First-principles data

## Sm(OH)F2·H2O (Amm2)
vdW-DF-cx results
ΔEf: -2.29 eV per atom

## Co2FeBO6 (Pnma)
r2SCAN+U results
ρ: 5.10 g/cm^3
decomposition energy (negative if stable): 99 meV atom⁻¹

## cobalt aluminum silicide Co2AlSi (Fm-3m)
r2SCAN results
max. atomic moment: 0.74 Bohr magnetons
μ0M: 0.33 T
absolute DOS spin polarization at EF: 56 %
energy of the lowest non-ferromagnetic order relative to the ferromagnetic state: 59 meV per magnetic atom

## CoGeO3 (C2/c)
r2SCAN+U results
ρ: 5.38 g/cm^3
decomposition energy (negative if stable): 12 meV atom⁻¹

## lanthanum nickel manganese oxide La4NiMn3O12 (R-3)
r2SCAN+U results
max. atomic moment: 3.81 Bohr magnetons
μ0M: 0.64 T
energy of the lowest non-ferromagnetic order relative to the ferromagnetic state: 20 meV per magnetic atom

## mercury zinc chloride HgZn2Cl6 (P1)
r2SCAN+rVV10 results
cell volume per atom: 26.3 Å^3/atom

## Co3(C2O4)(SeO3)2 (C2/m)
r2SCAN+U results
cell volume per atom: 12.3 Å^3/atom

## GdVN2S (Cmcm)
PBE results
max. atomic moment: 6.79 Bohr magnetons
μ0M: 1.13 T
absolute DOS spin polarization at EF: 49 %
energy of the lowest non-ferromagnetic order relative to the ferromagnetic state: 5 meV per magnetic atom

## Li2SrSiS4 (I-42m)
PBE results
net magnetization: 0.00 μB/atom

## cadmium vanadium oxide CdV2O4 (I4_1/a)
r2SCAN+U results
calculated Eg (direct): 1.43 eV

## lithium scandium oxide LiScO2 (I4_1/amd)
r2SCAN results
modulus of rigidity: 87 GPa
Young's modulus E: 214 GPa

## Mn2SeS (I-42d)
r2SCAN+rVV10 results
ρ: 4.05 g/cm^3
decomposition energy (negative if stable): 14 meV atom⁻¹
crystal binding energy relative to isolated atoms: 4.18 eV per atom

## Rb4CoO2F3 (Cmmm)
r2SCAN results
ΔEf: -2.21 eV per atom

## V2CrSi (P42/mmc)
PBE results
ρ: 6.09 g/cm^3
decomposition energy (negative if stable): -5 meV atom⁻¹
crystal binding energy relative to isolated atoms: 5.33 eV per atom
density of states at the Fermi level: 0.50 per eV per atom

## KAtF6 (Fm-3m)
PBE0 results
calculated energy band gap: 7.28 eV

## Gd-Zn compound Gd2Zn17 (R-3m)
r2SCAN results
net magnetization: 0.00 μB/atom

## calcium titanium oxide Ca2Ti5O12 (P-1)
r2SCAN results
net magnetization: 0.00 μB/atom

## VFeAs2 (P21/m)
r2SCAN results
ρ: 6.99 g/cm^3
decomposition energy (negative if stable): 35 meV atom⁻¹
crystal binding energy relative to isolated atoms: 4.12 eV per atom
density of states at the Fermi level: 0.49 per eV per atom

## barium gadolinium cobalt oxide BaGd2CoO5 (Immm)
r2SCAN+U results
cell volume per atom: 14.3 Å^3/atom
expt.: volume 14.26 Å³/atom (diffraction)

## gallium rhenium oxide Ga2ReO6 (P4_2/mnm)
r2SCAN results
ΔEf: -1.88 eV per atom

## FePS4 (P2_1/m)
r2SCAN+rVV10 results
calculated energy band gap: 0.42 eV

## sodium barium vanadium oxide NaBaVO4 (P2_1/c)
r2SCAN+U results
ΔEf: -2.76 eV per atom

## lead oxide Pb3O4 (Pnnm)
HSE06 results
calculated Eg (direct): 2.70 eV

## lithium iron germanide Li3Fe6Ge4 (P6/mmm)
r2SCAN results
ΔEf: -0.07 eV per atom

## double perovskite Ba2CoMoO6, transition: Néel
r2SCAN+U fit to orders, mean field results
molecular-field Néel point (fit to ordered spin states): 35 K

## Li2B4O7 (I4_1cd)
HSE06 results
cell volume per atom: 9.3 Å^3/atom
expt.: volume 8.85 Å³/atom (diffraction)

## CrSbO4 (Cmmm)
r2SCAN+U results
net magnetization: 0.00 μB/atom

## SnSiP2 (R3m)
HSE06 results
calculated energy band gap: 0.60 eV

## potassium sodium oxide K2Na8O5 (C2/m)
r2SCAN results
cell volume per atom: 15.8 Å^3/atom

## PaZrN2 (Pnma)
r2SCAN results
ΔEf: -1.80 eV per atom

## rock salt EuO
r2SCAN results
modulus of rigidity: 66 GPa
Young's modulus E: 163 GPa

## mercury sulfide Hg4S3 (Pm-3n)
r2SCAN results
cell volume per atom: 27.6 Å^3/atom